Simulation summary

[LDA] ZrCl4 (zirconium tetrachloride) (P2/c, #13), -1% uniaxial strain along [100] (remark: doubtful): hole conductivity effective mass (directional harmonic mean) = 1.748 m₀
[PBEsol] MgGeSb2 (Pna2_1, #33), -0.5% biaxial strain in the (001) plane: hole conductivity effective mass (directional harmonic mean) = 0.098 m₀, E_strained − E_unstrained = 0.430 meV/atom, average in-plane stress (σ_xx + σ_yy)/2 (tensile > 0) = -0.416 GPa
[PBEsol] Zr2GeSiO8 (P3, #143), +1.5% uniaxial strain along [11-20], other dimensions held: hole conductivity effective mass (directional harmonic mean) = 2.215 m₀, E_strained − E_unstrained = 0.832 meV/atom, longitudinal stress in uniaxial tension (+) or compression (−) = 0.982 GPa
[LDA] CuAlI3Br (Cm, #8), at 0.5 GPa: hole conductivity effective mass (directional harmonic mean) = 0.767 m₀
[PBEsol] cubic diamond (carbon), at 2 GPa: hole conductivity effective mass (directional harmonic mean) = 0.340 m₀ [measured: C (diamond, Fd-3m) at ambient pressure: hole mass 0.75 m_e (298 K)]
[rSCAN] Mg2CdZn3O6 (P3m1, #156), +2% biaxial strain in the (11-20) plane: hole conductivity effective mass (directional harmonic mean) = 1.196 m₀
[PBE+D3(BJ)] ordered In0.5Ga1.5O3 (Cm, #8), at 9 GPa (remark: doubtful): hole conductivity effective mass (directional harmonic mean) = 0.898 m₀
[PBE] GeSi2O6 (C2, #5), +1% biaxial strain in the (010) plane (remark: doubtful): hole conductivity effective mass (directional harmonic mean) = 3.560 m₀
[GFN1-xTB (tight binding)] ordered Si0.625Ge0.375 (P-43m, #215) (remark: doubtful: the gap is so narrow that the bands may be inverted): hole conductivity effective mass (directional harmonic mean) = 0.244 m₀
[LDA] alpha-lead(II) oxide (P4/nmm, #129): hole conductivity effective mass (directional harmonic mean) = 2.690 m₀
[PBEsol] pyrite-type magnesium ditelluride, -1.5% biaxial strain in the (111) plane (remark: doubtful): hole conductivity effective mass (directional harmonic mean) = 0.480 m₀
[r2SCAN] Pb2OF2 (Cmmm, #65): hole conductivity effective mass (directional harmonic mean) = 0.800 m₀
[PBE] Cs2Zn2Cl3Br3 (P-6m2, #187), +2.4% biaxial strain in the (10-10) plane, other dimensions held (remark: doubtful): hole conductivity effective mass (directional harmonic mean) = 1.178 m₀
[r2SCAN] CaMg2Bi2 (P-3m1), +1% biaxial strain in the (0001) plane: hole conductivity effective mass (directional harmonic mean) = 0.148 m₀, average in-plane stress (σ_xx + σ_yy)/2 (tensile > 0) = 0.875 GPa, E_strained − E_unstrained = 1.645 meV/atom [measured: unstrained CaMg2Bi2 (P-3m1): hole mass 0.46 m_e (single crystal, density-of-states mass from room-temperature Seebeck and Hall data)]
[GLLB-SC] ordered Ga0.625Al0.375N (Cm, #8), -1.5% uniaxial strain along [001]: hole conductivity effective mass (directional harmonic mean) = 0.585 m₀
[PBEsol] ordered Ge1.5Si1.5N4 (R3, #146) (remark: doubtful): hole conductivity effective mass (directional harmonic mean) = 1.481 m₀
[r2SCAN] Pb2HfSnO6 (P4/mmm), on the lattice of Pb2TiSnO6: hole conductivity effective mass (directional harmonic mean) = 0.497 m₀
[r2SCAN] 3C-silicon carbide (F-43m, #216): hole conductivity effective mass (directional harmonic mean) = 0.476 m₀ [measured: hole mass 0.45 m_e (3C)]
[PBEsol] ordered Sn0.25Si0.75O2 (P3, #143), +3% biaxial strain in the (0001) plane (remark: doubtful): hole conductivity effective mass (directional harmonic mean) = 1.596 m₀
[PBE] ordered Hf0.5Zr0.5O2 (I4_1/a, #88) (remark: doubtful): hole conductivity effective mass (directional harmonic mean) = 1.589 m₀
[r2SCAN] KBiTi2O6 (Fm-3m, #225), at 2 GPa (remark: doubtful): hole conductivity effective mass (directional harmonic mean) = 1.404 m₀
[PBE] SiO2 (Fd-3m), -1.2% uniaxial strain along [001] (remark: doubtful): hole conductivity effective mass (directional harmonic mean) = 1.394 m₀
[AM05] LaTeCl (P4/nmm, #129): hole conductivity effective mass (directional harmonic mean) = 0.438 m₀
[PBE+D3(BJ)] ordered Ga1.5Al0.5O3 (R3, #146): hole conductivity effective mass (directional harmonic mean) = 1.535 m₀